First-principles data

Ag1 Al1 Cu1 Mn1 in F$\bar{4}$3m, +2% (001) biaxial strain, out-of-plane dimension fixed
functional: DFT (r2SCAN)
calculated band gap: 0.00 eV

Cl6 Cr1 In1 Sn1 in P3, [1$\bar{1}$00], [11$\bar{2}$0] shear strain component = +3%
functional: r²SCAN+rVV10
calculated band gap: 1.87 eV

lithium orthotantalate (Li$_{3}$TaO$_{4}$) in Pmn2$_{1}$
functional: DD-r²SCANH
calculated direct band gap: 8.940 eV
experiment: Li3TaO4 (alloy, Fm-3m): smallest direct gap = 4.95 eV (diffuse reflectance)

chlorine (Cl) in C2/m
functional: QSGW
calculated band gap: 5.94 eV

Be1 Cu2 Pb1 Te4 in C2
functional: optPBE-vdW
calculated band gap: 0.00 eV

Bi1 C2 Pb3 Y8 in Amm2, biaxially strained by +1.6% in the (001) plane
functional: DFT-PBEsol
calculated band gap: 0.00 eV

YZn2Ga in Cmcm
functional: PET-OMAD-S (machine-learned potential)
remark: without LO-TO splitting
highest-frequency Γ mode without LO–TO splitting: 219 cm-1

N3 Sc1 Ti2 in P$\bar{3}$m1
functional: r²SCAN+SOC
calculated band gap: 0.00 eV

Au3 C6 K1 N6 Pt1 in P312
functional: DFT-PBEsol
remark: doubtful: a missing or small moment may come from starting with too little spin, or none
DOS within ~0.4 eV of E$_{F}$: 0.334 states/eV per atom

Ag2 Cu1 In2 in I4/mmm
functional: DFT-PBEsol
remark: without LO-TO splitting
highest-frequency Γ mode without LO–TO splitting: 172 cm-1

As1 Lu2 O2 in I4/mmm
functional: SOGGA
volume: 16.6 A^3/atom

C$_{6}$H$_{9}$N$_{3}$S$_{2}$ in P2$_{1}$, +2.4% (001) biaxial strain, out-of-plane dimension fixed
functional: r²SCAN+D3(BJ)
ΔE vs. the undeformed cell: 0.574 meV/atom
average in-plane stress (tensile positive): 0.338 GPa